When rock salt NaBr is calculated with DFT (LDA), the cell volume per atom is 24.6 A^3/atom. When NaBr (Fm-3m) is measured, the volume is 26.64 Å³/atom (diffraction).
We ran DFT-PBEsol on Al$_{12}$Co$_2$Ni in C2/m, #12 and found that its cell volume per atom is 14.9 A^3/atom.
When Zr$_2$Sn in P4/nmm, #129 is calculated with DFT-PBEsol, the cell volume per atom is 22.2 A^3/atom.
We ran DFT-PBEsol on Ca$_8$Pd$_6$CuAg in Fmm2, #42 and found that its cell volume per atom is 23.0 A^3/atom.